## Al<sub>3</sub>InO<sub>6</sub> [R-3, No. 148], R-3 ordered phase, 50% dissimilar pairs
MACE-MPA-0 (machine-learned potential) results
shear modulus (VRH average): 101.8 GPa
Young's modulus (Voigt–Reuss–Hill average): 262.2 GPa
frequency of the highest optical mode at Γ in the computed cell: 735.2 cm-1
E<sub>rel</sub> (reference: R3 ordering, 50% unlike pairs): 24.43 meV atom⁻¹
Poisson's ratio from the Hill-averaged bulk and shear moduli: 0.288
longitudinal wave velocity of the polycrystalline aggregate: 8.311 km/s

## PtIr [Cmmm, No. 65]
r²SCAN+rVV10 results
electronic density of states near the Fermi level (within about 0.2 eV): 1.130 states/eV per atom
average Fermi velocity: 5.814 10⁵ m/s

## Bi3AlO6 [R3]
mBJ results
effective mass of electrons: 1.93 m0

## face-centered cubic elemental tantalum
SevenNet-l3i5 (machine-learned potential) results
mean atomic volume: 18.8 Å³/atom
experiment: Ta (P-421m): volume 18.44 Å³/atom (295 K, diffraction)

## AlBN<sub>2</sub> [P3m1, No. 156], -2.4% isotropic strain within the (0001) plane
GGA-PBE results
remark: without LO-TO splitting
maximum zone-center phonon frequency (no LO-TO splitting): 1009 cm-1

## GeBiGaTe<sub>4</sub>, sheet
GGA-PBEsol results
electronic density of states near the Fermi level (within about 0.2 eV): 0.365 states/eV per atom

## Cu<sub>5</sub>Mo [Cm, No. 8]
r²SCAN results
electronic density of states near the Fermi level (within about 0.2 eV): 0.564 states/eV per atom

## η-Cu2In [P63/mmc]
GGA-PBE results
electronic density of states near the Fermi level (within about 0.2 eV): 0.180 states/eV per atom

## Ti2CS2 [I4/mmm], at 2 GPa
PBE+D3(BJ) results
mean atomic volume: 15.9 Å³/atom

## 3R-tungsten(IV) sulfide, uniaxially strained by +1.6% along [11-20]
PBE+D3(BJ) results
mean atomic volume: 17.5 Å³/atom
experiment: unstrained WS2 (R3m): volume 17.74 Å³/atom (diffraction)

## CuPt-ordered In<sub>2</sub>PAs
PBE+D3 results
mean atomic volume: 27.6 Å³/atom

## Be3La2P4 [P-6m2]
PET-OMAD-S (machine-learned potential) results
C<sub>44</sub>: 28.24 GPa
Poisson's ratio from the Hill-averaged bulk and shear moduli: 0.279
longitudinal wave velocity of the polycrystalline aggregate: 5.251 km/s
v<sub>t</sub> (polycrystal): 2.909 km/s
Debye temperature from elastic constants: 345.8 K

## TiHf<sub>3</sub>O<sub>8</sub> [I-42m, No. 121]
LAK results
mean atomic volume: 11.1 Å³/atom

## PdPt<sub>3</sub>Ge<sub>2</sub>Si<sub>2</sub> [Pm, No. 6], -0.75% isotropic strain within the (010) plane
GGA-PBE results
calculated E<sub>gap</sub>: 0.00 eV

## NbTa<sub>3</sub>C<sub>4</sub> [R-3m, No. 166], +3% isotropic strain within the (0001) plane
LDA results
lattice strain perpendicular to the (0001) planes: -2.286 %

## MoWSSe<sub>3</sub> [Cm, No. 8], +1.8% shear, axes [010] and [100]
PBE+D3(BJ) results
remark: doubtful: the k-points may have missed a band edge, or a crossing of bands
calculated smallest valence-to-conduction band gap at the same k-point: 1.275 eV

## ZrTiPd2Sn2 [P-4m2]
GGA-PBE results
remark: doubtful
effective mass of electrons: 0.70 m0

## Ge3Si [P3m1], -1.5% biaxial strain in the (0001) plane
GGA-PBEsol results
energy difference ΔE with respect to the unstrained lattice: 6.014 meV atom⁻¹
average in-plane stress (tensile positive): -2.964 GPa

## Bi<sub>2</sub>MnSe<sub>4</sub>, sheet
r²SCAN results
net spin moment: 0.71 μB/atom

## MnP-type platinum monogermanide [Pnma, No. 62]
rSCAN results
electronic density of states near the Fermi level (within about 0.2 eV): 0.236 states/eV per atom

## ReMoS<sub>2</sub>Te<sub>2</sub> [Pmn2<sub>1</sub>, No. 31]
rev-vdW-DF2 results
electronic density of states near the Fermi level (within about 0.4 eV): 0.333 states/eV per atom

## PtHfSi [F-43m, No. 216], uniaxially strained by +2% along [001]
PET-OMAD-S+D3(BJ) (machine-learned potential) results
mean atomic volume: 18.0 Å³/atom
experiment: unstrained PtHfSi (Pnma): volume 15.91 Å³/atom (diffraction)

## Na<sub>5</sub>Cl<sub>4</sub>Br [R-3m, No. 166]
GGA-PBEsol results
unit-cell parameter a: 4.002 angstrom
lattice constant c: 49.02 angstrom
crystallographic density D<sub>x</sub>: 2.467 g/cm³
mean NN distance: 2.820 angstrom
d<sub>min</sub>(Na–first shell): 2.809 angstrom
longest Na–neighbour distance in the first coordination sphere: 2.914 angstrom

## NbTaO<sub>5</sub> [Pm, No. 6], +1.5% isotropic strain within the (001) plane
HSE06@PBE results
calculated smallest valence-to-conduction band gap at the same k-point: 3.975 eV